DFT results

| Compound | Space group | Method | Result | experimental value |
|---|---|---|---|---|
| Mg5In4Sn | P4/mmm, no. 123 | r²SCAN | volume 22.8 Å³/atom | - |
| Sc2(SeO3)3 | P6_3/m, no. 176 | r²SCAN | electron density of states mass 1.4 m_e; effective density of conduction states at 300 K 4.2e+19 per cm³; distance to the next conduction band 0.32 eV; hole mass 6.9 m_e; hole density of states mass 14 m_e; effective density of valence states at 300 K 1.3e+21 per cm³ | - |
| KFe2As2 | I4/mmm, no. 139 | r²SCAN | field gradient Vzz (K) -0.99 ×10²¹ V/m²; field gradient's asymmetry (K) 0.04; quadrupole coupling size (K) 1.44 MHz; highest NQR line (K) 0.722 MHz; field gradient Vzz (Fe) 5.88 ×10²¹ V/m²; field gradient's asymmetry (Fe) 0.03 | - |
| LaPdAg2 | Cmcm, no. 63 | r²SCAN | mean Bader basin volume (La) 22.1 Å³; mean Bader basin volume (Pd) 20.7 Å³; mean Bader basin volume (Ag) 21.8 Å³ | - |
| ZrCuZn2 | Cmcm, no. 63 | r²SCAN | mean Bader basin volume (Zr) 15.2 Å³; mean Bader basin volume (Cu) 15.5 Å³; mean Bader basin volume (Zn) 15.4 Å³ | - |
| NbCoNi4 | F-43m | r²SCAN | mean Bader basin volume (Nb) 13.0 Å³; mean Bader basin volume (Co) 12.2 Å³; mean Bader basin volume (Ni) 11.3 Å³ | - |
| Cs3TiTe3 | C2/m, no. 12 | r²SCAN+rVV10 | field gradient Vzz (Ti) 5.86 ×10²¹ V/m²; field gradient's asymmetry (Ti) 0.83; quadrupole coupling size (Ti) 35.0 MHz; highest NQR line (Ti) 6.95 MHz | - |
| TiCu3Au4 | Pmma, no. 51 | r²SCAN | reflectance (450 nm) 66 %; reflectance (550 nm) 59 %; reflectance (633 nm) 58 %; reflectance (650 nm) 57 % | - |
| La2UO6 | Immm, no. 71 | HSE06 | calculated band gap 3.25 eV | - |
| AgSeO3 | P2_1/m, no. 11 | r²SCAN+rVV10 | spin polarisation of current 1 % | - |
| ThNiAl | P-62m, no. 189 | r²SCAN | shear modulus 49.9 GPa; Young's modulus 130 GPa; Poisson ratio 0.30; density 9.10 g/cm³; hydrostatic bulk modulus 106 GPa; universal anisotropy index 0.44 | - |
| Ag3AlF6 | Fm-3m | r²SCAN | energy above hull 96 meV/atom; cohesive energy 3.92 eV/atom; density 5.57 g/cm³ | - |
| PuOSe | P4/nmm, no. 129 | r²SCAN shifted to the HSE06 gap | refractive index at long wavelengths 4.57; electronic permittivity 20.8; refractive index at 589 nm 3.01; birefringence at long wavelengths 1.067; birefringence at 589 nm 0.601; onset of direct absorption at 1 per μm 0.59 eV | - |
| MnTeBr | Pmmn, no. 59 | r²SCAN+rVV10 | states at Fermi level with spin-orbit coupling 0.43 per eV per atom | - |
| Mg8PdSi2 | C2/m, no. 12 | r²SCAN | nearest neighbours (Mg–Pd) 2.69 Å; nearest neighbours (Mg–Si) 2.70 Å | - |
| V5Mo | Cmmm, no. 65 | r²SCAN | states at the Fermi level 1.34 per eV per atom | - |
| Rb3LiPu2S6 | C2/m, no. 12 | r²SCAN+rVV10 | energy above hull 17 meV/atom; cohesive energy 4.19 eV/atom; density 4.87 g/cm³; formation energy with spin-orbit coupling -1.707 eV/atom | - |
| Hf2NiB2 | Cmmm, no. 65 | r²SCAN | volume 12.3 Å³/atom | - |
| Th(AsO4)F | C2/m | r²SCAN shifted to the HSE06 gap | refractive index at 589 nm (along b) 1.70; refractive index at 589 nm (nearly perpendicular to the bc plane) 1.73; refractive index at 589 nm (at 7° from c) 1.74 | - |
| Nb5Rh6Sn | Cmmm, no. 65 | r²SCAN | states at Fermi level with spin-orbit coupling 0.78 per eV per atom | - |
| BaCo(SO4)2 | P-1 | HSE06 | sizes of the largest moments within atomic spheres (Co) 2.64 μB | - |
| Ca2RhB | R3m, no. 160 | r²SCAN+rVV10 | states at the Fermi level 0.54 per eV per atom | - |
| Mg6AgIn3 | P2_1/m, no. 11 | r²SCAN | field gradient Vzz (Ag) 1.30 ×10²¹ V/m²; field gradient's asymmetry (Ag) 0.94 | - |
| AgZnPS4 | Pna2_1, no. 33 | HSE06 | calculated band gap 3.40 eV | band gap = 2.76 eV (powder, optical gap) |
| SrTiO3 | P6_3/mmc, no. 194 | GW (G0W0@r²SCAN) | calculated least direct gap 3.67 eV; quasiparticle weight at valence top 0.74; quasiparticle weight at conduction bottom 0.75; calculated band gap with spin-orbit coupling 3.67 eV; calculated least direct gap with spin-orbit coupling 3.67 eV | SrTiO3 (cubic perovskite): smallest direct gap = 3.75 eV (298 K, Gamma-Gamma); SrTiO3 (perovskite, Pm-3m): band gap = 3.25 eV (indirect) |
| Na2OsO5(O2) | P2_1, no. 4 | r²SCAN | net spin moment (with spin-orbit coupling) 2.00 μB per formula unit | - |
| Ba3YbRuIrO9 | P6_3mc, no. 186 | r²SCAN | nearest neighbours (Ru–O) 1.92 Å; nearest neighbours (Ir–O) 1.97 Å; nearest neighbours (Yb–O) 2.15 Å; nearest neighbours (Ba–O) 2.89 Å | - |
| SrAu2Ge2 | I4/mmm, no. 139 | r²SCAN | bulk modulus 78 GPa | - |
| HfZrPd2Cu2Al2 | P-4m2, no. 115 | r²SCAN | states at the Fermi level 0.36 per eV per atom | - |
| RbCuCrF6 | C2, no. 5 | r²SCAN+U | energy above hull 15 meV/atom; density 3.88 g/cm³ | - |
| NiGa2VO6 | C2/c | r²SCAN+U | electrons per atom (filled shells, Ni 3d) 8.2; band centre from the valence band top (filled shells, Ni 3d) -2.79 eV; electrons per atom (filled shells, Ga 4s) 0.5; band centre from the valence band top (filled shells, Ga 4s) -6.61 eV; electrons per atom (filled shells, Ga 4p) 0.7; band centre from the valence band top (filled shells, Ga 4p) -4.53 eV | - |
| SrCa2Zn2In2 | R-3m, no. 166 | r²SCAN | unscreened plasma energy of free electrons 2.61 eV; least unscreened plasma energy over polarisations 2.18 eV; lowest plasmon 10.85 eV; plasmonic quality −ε1/ε2 at 633 nm 0.16; sunlight absorbed by an opaque piece 47 %; daylight through a 10 nm film 26 % | - |